r²SCAN, of the electrons alone, at long wavelengths predicts that elpasolite-type K₂NaGaF₆ [Fm-3m] has an optical refractive index of 1.416 and an optical anisotropy Δn of 0.000. the Wannier-Mott model (on r²SCAN's masses and permittivity) predicts that NaInTe₂ [I4/mcm] has a Wannier-Mott exciton radius of 24.5 Å and an exciton binding energy Eb (Wannier–Mott model) of 0.036 eV. r²SCAN predicts that Pd₇Te₄ [P-43m] has a magnetic moment of 0.00 μB/atom. r²SCAN, from the Fermi surface predicts that ordered Ta₀.₅Nb₀.₅B₂ [Immm] has a mean plasma frequency of 8.24 eV. r²SCAN predicts that β-Ni3Sb [Fm-3m] has an E_f of -0.06 eV per atom. When Ni3Sb (δ, Pmmn) is measured, the formation enthalpy is -75.3 kJ/mol. r²SCAN+rVV10 predicts that Ir₂Ga₂Ge [Pbcn] has a magnetic moment of 0.00 μB/atom. r²SCAN+rVV10 gives BaBiPo₂Te [P4/nmm] an E_f of -0.91 eV per atom. a learned potential, Reuss's bound at 300 K, on a structure that the potential relaxed and DFT didn't gives Mg2Ir4PdSiB2 [P4/mbm] a MLIP-predicted bulk modulus (Reuss average) at 300 K of 226.2 GPa. r²SCAN, for the best-conducting or the mean polarisation predicts that NiGaGe [F-43m] has a lowest plasmon energy (best-conducting or mean polarization) of 16.89 eV. r²SCAN gives infinite-layer SrFeO₂ a magnetic moment of 0.00 μB/atom. r²SCAN with independent particles and G0W0's gap, at 230 nm gives thortveitite-type calcium pyroarsenate a Δn at 230 nm (for hν < direct Eg) of 0.018 and a real part of the refractive index at 230 nm (provided the direct gap exceeds the photon energy) of 1.74. r²SCAN+rVV10 predicts that Na₂SrPdBi₄ [P4/nmm] has an average volume per atom of 27.9 Å^3/atom. r²SCAN+rVV10 predicts that B1 calcium telluride has an average volume per atom of 32.0 Å^3/atom. In the lab, CaTe (Fm-3m) shows a volume of 31.93 Å³/atom (diffraction). HSE predicts that CdNb2O6 [P-3] has a calculated minimum direct band gap of 4.91 eV, a theoretical density of 5.68 g cm⁻³ and a formation energy with respect to competing phases of 32 meV/atom. In the lab, CdNb2O6 (Pbcn) shows a density of 5.93 g/cm³ (single crystal, 290 K). Boltzmann equation in r²SCAN gives orthorhombic NaTaO3 [Pnma] (temperature: 300) a Tr(κL)/3 (r2SCAN, T = 300 K) of 4.41 W/(m K), a lattice contribution to the thermal conductivity along the least conducting axis at 300 K, calculated by solving the BTE with the r²SCAN functional of 4.08 W/(m K), a lattice thermal conductivity anisotropy ratio κ_max/κ_min at 300 K (BTE, r2SCAN) of 1.13, an average phonon broadening relative to mode frequency at 300 K from the BTE with the r2SCAN functional of 3.4 % and a relative coherence contribution to the lattice thermal conductivity at 300 K (BTE, r2SCAN) of 18 %. HSE gives Li₂B₂S₅ [Cmcm] a calculated minimum direct band gap of 3.52 eV. HSE predicts that NaSnBiAs₂ [R3m] has a calculated energy gap of 0.00 eV. a learned potential, which relaxed it where DFT didn't gives HgTiO₃ (mercury titanate) [C2/m] a relaxed volume (MLIP only) of 13.61 Å^3/atom, an energy of formation from structural optimisation using only a machine-learning force field of -2.116 eV per atom and a MLIP hull distance at the MLIP-optimized geometry of 24 meV/atom. a switching path (energies and Berry phases in r²SCAN) predicts that WO₃ (tungsten trioxide) [Ima2] has an intrinsic coercive field of 6.9 MV/cm. r²SCAN+rVV10 predicts that Li₄ScH₃O₂ [R-3m] has a calculated energy gap of 3.22 eV. r²SCAN gives AuGa9 [R32] a hyperbolic window width ΔE of 0.00 eV, a C*ab of 1, a CIE L* of 92, an a* (+ red, − green) of 0.00, a b* (yellowness/blueness) of 1 and a lowest of the three principal plasma energies of 5.29 eV. r²SCAN predicts that Na2Au3Be [R-3m] has an average volume per atom of 17.7 Å^3/atom. GGA-PBE predicts that ZrTc2Sn [Fm-3m] has an E_f of -0.18 eV per atom. Boltzmann equation in r²SCAN, with Ba's mass set to 226 predicts that BaTe₂O₅ [P2/c] (temperature: 300, mass of: Ba, mass: 226.0) has a share of κ_lat due to interband phonon tunnelling at 300 K (r2SCAN, Boltzmann equation, mass substitution on one element) of 14 %, a relative weight of four-phonon processes in the scattering of heat-conducting phonons at 300 K after changing the mass of one atomic species (r2SCAN Boltzmann transport) of 10 % and a phonon mean free path at 50% cumulative lattice thermal conductivity at 300 K (BTE, r2SCAN, one element's mass changed) of 12.1 nm.